First-principles data

| Crystal | Symmetry | System | Method | Remark | Result | measured |
|---|---|---|---|---|---|---|
| CaNbO4 | P-1 | (110) slab, film 11.2 angstroms in thickness | TASK | - | E_vac − E_CBM 2.20 eV | - |
| Tl4Cr2F2I3Cl3 | C2 | - | HSE | - | calculated band gap 2.15 eV | - |
| VNiGa | I4mm | (110) surface, 15.1 Å film | HSE | - | workfunction 4.38 eV | - |
| Ni2Ga2Al | P-3m1 | (11-20) slab, film 6.0 angstroms in thickness | HISS+SOC | - | average DOS within approximately ±0.2 eV of the Fermi level 0.328 states/eV per atom | - |
| lithium arsenide | P6_3/mmc | neutral V_As center, 24-site supercell | HSE | - | calculated width of the largest electronic gap close to EF 0.765 eV; calculated energy of the lowest unoccupied state relative to the highest occupied state 0.000 eV | - |
| Sr3AlO4H | I4/mcm | neutral V_Sr center (10-fold site), 36-site supercell | r²SCAN | doubtful: the moment doesn't fit the electron count, so bands are partly filled on this k-mesh | total spin moment ms of the cell 1.86 μB; maximum local spin moment 0.169 μB | - |
| A15 trimolybdenum silicide | Pm-3n | Rh_Si center, on 1 of 8 sublattice sites | r²SCAN | - | average DOS within approximately ±0.4 eV of the Fermi level 0.505 states/eV per atom | - |
| MnBi2GeS6 | R3 | neutral Mn_Bi center (site 2 of 2), 30-site supercell | AM05 | not the ground state; doubtful: the moment doesn't fit the electron count, so bands are partly filled on this k-mesh | total spin moment ms of the cell 14.68 μB; maximum local spin moment 4.075 μB | - |
| CuHfNS | R-3m | - | LDA | - | calculated width of the largest electronic gap close to EF 0.769 eV; calculated energy of the lowest unoccupied state relative to the highest occupied state 0.769 eV | - |
| ZnIn2GeN4 | I-42m | (100) slab, film 4.8 angstroms in thickness | r²SCAN | - | specific surface energy 2.56 J/m2 | - |
| BaCu2InS4 | I-42m | - | MACE-MPA-0 (machine-learned potential) | - | enthalpy of formation -0.77 eV atom⁻¹ | - |
| La2Fe2O3S2 | I4/mmm | (100) surface, 3.9 Å film | GGA-PBEsol | - | ionization energy 4.76 eV | - |
| AuInTe2 | - | neutral V_Au center in a sheet, 32-site supercell | r2SCAN+D3(BJ) | - | E_vac − E_CBM 4.67 eV | - |
| Heusler NbCo2Al | Fm-3m | (110) slab, film 4.2 angstroms in thickness | HSE12s | doubtful | workfunction 4.56 eV | - |
| Ca3Ir4Sn4 | I-43m | - | optB88-vdW | doubtful: it includes the strain energy of another functional's geometry | enthalpy of formation -0.33 eV atom⁻¹ | - |
| Sr3FeCu2O9 | P-3 | neutral V_Sr center (site 2 of 2), 45-atom host supercell, chemical potentials taken from the elemental phases | r²SCAN | - | ΔEf 9.96 eV | - |
| Pd8AuIn2 | C2/m | (001) surface, 12.1 Å film | HSE | - | workfunction 4.40 eV | - |
| LaNiCuSi2 | P4/nmm | (100) slab, film 6.1 angstroms in thickness | HSE | doubtful: it includes the strain energy of another functional's geometry | specific surface energy 1.56 J/m2 | - |
| ordered In0.625Al0.375N | Pm | S_N center (site 1 of 6), on 1 of 16 sublattice sites | r²SCAN | - | substitution energy E_sub 1.07 eV | - |
| Ruddlesden–Popper Sr3Ti2O7 | - | - | HLE17 | - | calculated width of the largest electronic gap close to EF 2.057 eV; calculated energy of the lowest unoccupied state relative to the highest occupied state 2.057 eV | band gap 3.44 eV (powder, 295 K, diffuse reflectance) |
| PdAu2In | I-4m2 | (100) slab, film 10.3 angstroms in thickness | r2SCAN+D3(BJ) | - | workfunction 4.66 eV | - |
| NiIn2 | Fddd | (010) slab, film 7.0 angstroms in thickness | r²SCAN | - | workfunction 4.23 eV | - |
| orthorhombic CaZrO3 | Pnma | (001) surface, 11.1 Å film | HSE | - | E_vac − E_CBM 1.43 eV | - |
| Cd4SnS4Se | Cm | neutral V_Cd center (site 4 of 4), 30-atom host supercell, chemical potentials taken from the elemental phases | r²SCAN | - | ΔEf 1.27 eV | - |